Band gap: calculated and measured

Tl4CdI6 (P4/mnc)
- calculated, r²SCAN: 2.50 eV
- calculated, PBE0: 3.52 eV
- calculated, r2SCANh, on the r2SCAN+rVV10 structure: 2.82 eV
- calculated, PBEsol: 1.79 eV
- calculated, HSE06: 2.62 eV
- calculated, LDA: 1.60 eV
- calculated, G₀W₀@r2SCAN, plus r2SCAN's shift by spin-orbit coupling, on the r2SCAN+rVV10 structure: 2.91 eV
- calculated, HSE06, on the r2SCAN+rVV10 structure: 2.61 eV
- lab: 2.8 eV (optical gap, at an unstated temperature)

cubic K3Sb (Fm-3m)
- calculated, PBE: 0.80 eV
- calculated, GW (G₀W₀@LDA): 1.36 eV
- calculated, HSE06: 1.47 eV
- calculated, GW (G₀W₀@PBE): 1.44 eV
- calculated, GW (G₀W₀@PBEsol): 1.50 eV
- calculated, PBEsol: 0.86 eV
- calculated, r²SCAN: 1.33 eV
- calculated, LDA: 0.96 eV
- lab: 1.4 eV (cubic, p-type photocathode)

Ti5Ge3 (P63/mcm)
- calculated, PBE: 0.00 eV
- calculated, LDA: 0.00 eV
- calculated, r²SCAN: 0.00 eV
- calculated, PBEsol: 0.00 eV
- lab: 0 eV (metallic, no gap)

MnAs (P63/mmc)
- calculated, rSCAN: 0.00 eV
- calculated, PBEsol: 0.00 eV
- calculated, r²SCAN: 0.00 eV
- calculated, LDA (VWN): 0.00 eV
- calculated, revTPSS: 0.00 eV
- calculated, PBE: 0.00 eV
- calculated, LDA: 0.00 eV
- calculated, r2SCAN+U: 0.00 eV
- lab: 0 eV (a metal, no gap)

ZrOsSi (Pnma)
- calculated, PBE: 0.00 eV
- calculated, r²SCAN: 0.00 eV
- lab: 0 eV (a metal, no gap)

double perovskite Sr2CeIrO6
- calculated, PBE: 0.00 eV
- calculated, HSE06: 1.27 eV
- calculated, r2SCANh: 0.96 eV
- calculated, PBEsol: 0.00 eV
- calculated, r2SCAN+U: 0.00 eV
- calculated, r²SCAN: 0.00 eV
- lab: 0.3 eV (activation fit to high-temperature resistivity)

Lu5Ir4Si10 (P4/mbm)
- calculated, r²SCAN: 0.00 eV
- lab: 0 eV (tP38 (Co4Sc5Si10 type), a metal, no gap)

B20 PtAl
- calculated, PBEsol: 0.00 eV
- calculated, LDA: 0.00 eV
- calculated, r2SCAN+SOC: 0.00 eV
- calculated, HSE06: 0.00 eV
- calculated, rSCAN: 0.00 eV
- calculated, vdW-DF-C09: 0.00 eV
- calculated, r²SCAN: 0.00 eV
- calculated, PBE: 0.00 eV
- lab: 0 eV (a metal, no gap)

Ce3PtIn11 (P4/mmm)
- calculated, r²SCAN: 0.00 eV
- lab: 0 eV (a metal, no gap)

Tl7Sb2 (Im-3m)
- calculated, r2SCAN+rVV10: 0.00 eV
- lab: 0 eV (a metal, no gap)

skutterudite PrOs4P12
- calculated, PBEsol: 0.00 eV
- lab: 0 eV (filled skutterudite, a metal, no gap)

CeIn3 (Pm-3m)
- calculated, r²SCAN: 0.00 eV
- lab: 0 eV (AuCu3 type, a metal, no gap)

TaPdTe5 (Cmcm)
- calculated, LDA: 0.00 eV
- calculated, TASK: 0.00 eV
- calculated, r2SCAN+rVV10: 0.00 eV
- calculated, HSE12: 0.00 eV
- calculated, HSE06+D3(BJ): 0.00 eV
- calculated, HSE06: 0.00 eV
- calculated, rev-vdW-DF2: 0.00 eV
- calculated, PBE: 0.00 eV
- lab: 0 eV (layered orthorhombic, metallic, no gap)

filled skutterudite SrFe4Sb12
- calculated, RPBE: 0.00 eV
- calculated, PBE: 0.00 eV
- calculated, r2SCAN+rVV10: 0.00 eV
- calculated, r²SCAN: 0.00 eV
- lab: 0 eV (filled skutterudite, a metal, no gap)

kagome FeSn (P6/mmm)
- calculated, HSE06: 0.00 eV
- calculated, PBE: 0.00 eV
- calculated, r²SCAN: 0.00 eV
- lab: 0 eV (metallic, no gap)

Ca2CuO3 (Immm)
- calculated, HSE06: 3.30 eV
- calculated, PBEsol: 0.00 eV
- calculated, LDA: 0.00 eV
- calculated, r2SCAN0: 4.44 eV
- calculated, r²SCAN: 1.14 eV
- calculated, PBE0: 4.08 eV
- calculated, PBE: 0.25 eV
- calculated, revPBE+D3: 0.29 eV
- lab: 1.7 eV (electron spectroscopy)